First-principles data

According to DFT-PBEsol, CaYO₂ (P4/mmm, #123) has an average volume per atom of 13 Å3/atom. According to r²SCAN+rVV10, In₄Se₃ (Pnnm, #58) has an average volume per atom of 28 Å3/atom. At the DFT-PBEsol level, LaNiZn (P-62m, #189) shows an average volume per atom of 19 Å3/atom. According to DFT-r2SCAN, NbGa₇Sb₈ (F-43m, #216) has an average volume per atom of 30 Å3/atom. According to DFT-r2SCAN, Ti₄NiAg₅ (P4/mmm, #123) has an average volume per atom of 16 Å3/atom. According to DFT-PBEsol, ZrSiO₄ (Ia-3d, #230) has an average volume per atom of 11 Å3/atom. Experimentally, ZrSiO4 (I41/amd) has a volume of 10.99 Å³/atom (diffraction). According to r²SCAN+rVV10, RbAlTiO₄ (Pna2₁, #33) has an average volume per atom of 17 Å3/atom. At the r²SCAN+rVV10 level, CsLiGa₂Te₂S₂ (P-1, #2) shows an average volume per atom of 29 Å3/atom.